Computed values

GaAlN2 [Pna21]; DFT-HSE06; magnetic moment 0.00 μB/atom
Fe3Co4Ge2 (11-20) surface [P-3m1], slab: large; DFT-r2SCAN; adsorption energy of O by r2SCAN -0.445 eV
Ti3NbC [C2/m]; DFT-r2SCAN; magnetic moment 0.00 μB/atom
Sr3Co2O4Cl2 [I4/mmm]; DFT-r2SCAN; volume 16.2 Å³/atom
Fe7RhSe16 [R-3], (01-12) surface, no spin; DFT-r2SCAN; surface energy 0.90 J/m2
Ca2MgCu2 (1 0 0) surface [C2/c]; DFT-r2SCAN; surface energy 0.78 J/m2
PmAg2Cd [Fm-3m]; DFT-r2SCAN; formation energy -0.29 eV/atom
Sc3MoN4 [P2/c], (10-1) surface; r2SCAN+rVV10; ionization potential 2.86 eV
ZrTa11Si24 [C2], (11-1) surface; DFT-r2SCAN; surface energy 2.12 J/m2
GaS [R-3m]; DFT-HSE06; calculated least direct gap 2.40 eV [observed: GaS (3-layer polytype, R-3m): band gap = 2.55 eV (film, room-temperature photoluminescence)]
Mg15TaSi16O48 [Cm]; DFT-r2SCAN; density 4.43 g/cm³; cohesive energy 5.79 eV/atom
Zr2AlC MAX phase [P63/mmc]; DFT-PBEsol; shear modulus 96 GPa; Young's modulus 233 GPa
Hf2NbGe2 [P4/mbm]; DFT-r2SCAN; shear modulus 101 GPa; Young's modulus 250 GPa
La2Rh4SnSb3 [P4mm]; DFT-r2SCAN (remark: the magnetic order is undecided); largest atomic moment 0.33 μB; magnetisation 0.04 T; size of the spin polarisation at Fermi level 7 %; lead of parallel spins over the best other order 1 meV per magnetic atom
Sc6As2S [P-62m]; DFT-r2SCAN; volume 19.1 Å³/atom
Mg4Hg11NiS16 [Fmm2]; r2SCAN+rVV10; volume 24.2 Å³/atom
Pr2PdZn16 (01-11) surface [R3m]; DFT-r2SCAN; surface energy 1.25 J/m2
Ba2Ta2O7 [Cmcm]; DFT-HSE06; calculated band gap 4.50 eV
Pd2SnTe [P-6m2]; r2SCAN+rVV10; formation energy -0.47 eV/atom
MoTe2O7 [P21/c]; the study of doping limits (r2SCAN, against HSE06's band edges); n-type doping limit below the conduction-band bottom 0.51 eV
Er3Mn2Co7 [R-3m]; DFT-r2SCAN; formation energy -0.18 eV/atom
CdZn3Se4 [P-43m]; DFT-r2SCAN; electrons' distance to the next band at their edge 1.84 eV; holes' least distance to the next band, among the states near their edge 0.00 eV; hole mass in the lightest direction 0.75 mₑ; hole mass in the heaviest direction 0.75 mₑ; distance from the holes' edge to the other spin's 0.00 eV; holes' distance to the next band at their edge 0.00 eV
TlGe3SbTe5 [Cm]; DFT-HSE06; magnetic moment 0.00 μB/atom
KHS2O7 (1 2 -1) surface [P21/c]; DFT-r2SCAN; surface energy 0.16 J/m2